We ran r²SCAN+rVV10 on an ultrathin sheet of GeSbTe3 [R3m] (N = 2 layers) (remark: doubtful) and found that its WF is 5.0 eV.
When NaSr2O6At [Fm-3m] is calculated with DFT (r2SCAN), the electron effective mass is 0.47 m_0.
When Sc2FeAl4Ge2 [I4/mmm] is calculated with TM, the density of states within about 0.2 eV of the Fermi energy is 0.444 states/eV per atom.
When neutral antisite Au on the K sublattice (Au_K) in KNaAu2Se2 [Amm2] (calculated in a cell of 24 atoms) is calculated with hybrid DFT (HSE06), the computed widest gap in the density of states around E_F is 2.529 eV and the computed E_LUMO − E_HOMO is 2.529 eV.
We ran B3LYP on CsRb2Au3As2 [R-3m] (remark: doubtful: it relaxed to a cell whose proportions differ from the given one's by over 8%) and found that its computed widest gap in the density of states around E_F is 2.156 eV and its computed E_LUMO − E_HOMO is 2.156 eV.
We ran DFT-PBEsol on a (1 0 0) slab of BaCdAsF [P4/nmm] (t_film = 13.1 Å) and found that its ionization energy is 3.6 eV.
We ran PET-OMAD-S (machine-learned potential) on the (110) surface of CaGaI3 [C2/m] (6.5 Å film) and found that its γ_surf is 0.2 J m-2.
When a (10-10) slab of PdSn [P63/mmc] (t_film = 7.1 Å) is calculated with hybrid DFT (HSE06), the density of states within about 0.2 eV of the Fermi energy is 0.379 states/eV per atom.
When neutral H at an interstitial site (H_i) in Ca2Pd3Au [R-3m] (calculated in a cell of 24 atoms) is calculated with r²SCAN+rVV10+SOC, the density of states within about 0.4 eV of the Fermi energy is 0.398 states/eV per atom.
When a neutral In monovacancy (V_In) (site 2 of 2) in In4Al3Sb7 [Imm2] (vs. pure elements, 28 atoms/cell) is calculated with PET-MAD-S 1.6 (machine-learned potential), the formation energy E_f is 2.8 eV.
We ran DFT (r2SCAN) on RbLiCuAs [P21/m] and found that its Hill shear modulus is 11.62 GPa, its isotropic Young's modulus in the Voigt–Reuss–Hill (VRH) scheme is 30.21 GPa, its Poisson's ratio ν_H in the Hill approximation is 0.300, its v_L (polycrystal) is 3.299 km/s, its polycrystalline shear wave velocity is 1.765 km/s and its Debye temperature Θ_D from the average sound velocity is 198.9 K.
We ran DFT (r2SCAN) on Ba2Mg6Si2Ge [Amm2] and found that its volumetric mass density is 3.189 g/cm^3, its mean nearest-neighbor separation is 2.874 angstrom, its lattice constant a is 4.611 angstrom, its b-axis length is 14.66 angstrom, its c is 8.466 angstrom and its average distance from Ge to its 5 nearest neighbors is 2.800 angstrom.
We ran PET-OMat-S (machine-learned potential) on an In-for-Mg substitution (In_Mg) in Sr3Mg2Cu2As4 [P-3m1] (1 in every 8 substituted) and found that its energy of substitution is 1.3 eV.
We ran mBEEF on the (110) surface of FeCr2Se4 [C2/m] (17.0 Å film) and found that its computed band-gap energy is 0.0 eV.
When a Fe-for-Cr substitution (Fe_Cr) in TiCr [P63/mmc] (1 in every 18 substituted) is calculated with SCAN+rVV10 (remark: doubtful: it includes the strain energy of another functional's geometry), the energy of substitution is -0.9 eV.
We ran r²SCAN+rVV10 on a (1 0 0) slab of α-Sr2VO4 [I4/mmm] (t_film = 3.8 Å) and found that its net spin moment is 0.1 μB/atom.
When CsZnBr3 [C2/m] is calculated with PET-MAD-S 1.6 (machine-learned potential), the average volume per atom is 36 Å3/atom.
In experiments on undoped TiS3 (P21/m), the band gap is 1.07 eV (optical absorption). We ran GFN1-xTB (tight binding) on Te substituting for S (site 2 of 3) in TiS3 [P21/m] (1 in 24) and found that its computed widest gap in the density of states around E_F is 0.394 eV and its computed E_LUMO − E_HOMO is 0.394 eV.
When a neutral Nb vacancy in Mg4AlNbO8 [F-43m] (56-atom cell, from the pure elements) is calculated with r²SCAN+rVV10, the formation energy E_f is 18.3 eV.
When CaMg2Hf9N3 [P-3m1] is calculated with hybrid DFT (HSE06), the density of states within about 0.4 eV of the Fermi energy is 0.463 states/eV per atom.
We ran DFT (LDA) on the (100) surface of Mo2CoB2 [Immm] (7.9 Å film) (remark: doubtful: it includes the strain energy of another functional's geometry) and found that its γ_surf is 4.4 J m-2.
We ran r²SCAN+SOC on a (1 1 0) slab of Zr2NbBi [P4/mmm] (t_film = 10.4 Å) and found that its WF is 4.1 eV.
When neutral antisite Sb on the Cd sublattice (Sb_Cd) in Ca2CdSbBi [Cmc21] (calculated in a cell of 30 atoms) is calculated with hybrid DFT (HSE06), the computed widest gap in the density of states around E_F is 0.433 eV and the computed E_LUMO − E_HOMO is 0.000 eV.
When a (1 0 0) slab of TiNiGeSi [Pmn21] (t_film = 7.7 Å) is calculated with DFT (r2SCAN), the γ_surf is 1.2 J m-2.
When In2Ga2TeS3 [Fmm2] is calculated with DFT-PBEsol, the average volume per atom is 24 Å3/atom.
When In2Ga2P3As [P3m1] is calculated with DFT (r2SCAN), the average volume per atom is 24 Å3/atom.
When a Zn-for-Au substitution (Zn_Au) (6-fold site) in LaAu5 [P6/mmm] (x_Zn = 6.67%) is calculated with DFT (r2SCAN), the lattice constant a is 5.612 angstrom, the c is 4.606 angstrom, the average distance from the impurity site to the 6 nearest atoms is 2.707 angstrom and the change in cell volume per atom is -0.735 %.
We ran hybrid DFT (HSE06) on Na5RuO4 [C2/m] and found that its average volume per atom is 14 Å3/atom.
We ran PET-OMat-S+D3(BJ) (machine-learned potential) on a neutral As monovacancy (V_As) (site 2 of 4) in Ga3PAs2 [Pm] (vs. pure elements, 24 atoms/cell) and found that its formation energy E_f is 2.9 eV.
We ran DFT-PBEsol on a (110) film of Hf3Nb2C3N2 (about 9 Å thick (on the ordered crystal's own axes), with B for the outermost C) and found that its WF is 3.9 eV.
When Y6Pd4MgGa [I4/mmm] is calculated with hybrid DFT (HSE06), the formation energy from the elements is -0.8 eV per atom.
When the (100) surface of ZrAu3 [Pmmn] (12.0 Å film) is calculated with HISS+SOC (remark: doubtful: it includes the strain energy of another functional's geometry), the γ_surf is 1.5 J m-2.